First-principles data

| Crystal | Space group | Case | Theory | Remark | Result | experiment |
|---|---|---|---|---|---|---|
| tetragonal Cs2MoOI5 | No. 107 | - | r²SCAN | not the ground state; without LO-TO splitting | highest zone-center phonon 983 cm-1 | - |
| orthorhombic InAu2Bi | No. 59 | - | GGA-PBEsol | - | elastic Debye temperature 142.2 K | - |
| trigonal CoNiCuAl2 | No. 156 | - | HSE | - | elastic constant C33 280.8 GPa; elastic constant C44 40.30 GPa; Poisson's ratio (Hill average) 0.331; longitudinal speed of sound in a polycrystal 6.000 km/s; transverse speed of sound in a polycrystal 3.018 km/s; elastic Debye temperature 428.8 K | - |
| orthorhombic Pb2ZnSSe2 | No. 44 | - | MACE-MPA-0 (machine-learned potential) | - | shear modulus (Hill average) 8.00 GPa; Young's modulus (Hill average) 20.97 GPa; Poisson's ratio (Hill average) 0.311; longitudinal speed of sound in a polycrystal 2.115 km/s; transverse speed of sound in a polycrystal 1.109 km/s; elastic Debye temperature 120.9 K | - |
| tetragonal CdPdAu6 | No. 139 | at 6 GPa | WC | - | density of states within about 0.2 eV of the Fermi level 0.304 states/eV per atom | - |
| cubic Hf3Si | No. 221 | - | AM05 | - | volume 19 Å³/atom | - |
| orthorhombic WRuAl2 | No. 40 | - | SevenNet-l3i5 (machine-learned potential) | doubtful: it relaxed to a cell whose proportions differ from the given one's by over 8%; without LO-TO splitting | highest zone-center phonon 354 cm-1 | - |
| KLi2As | Pmmn | - | HSE | - | lattice constant a 4.436 Å; lattice constant b 6.681 Å; lattice constant c 6.285 Å; density 2.281 g/cm³; mean distance to the nearest neighbour 2.791 Å; mean distance from As to its 6 nearest neighbours 2.601 Å | a = 4.458, b = 6.715, c = 6.27 Å (on the paper's own axes) |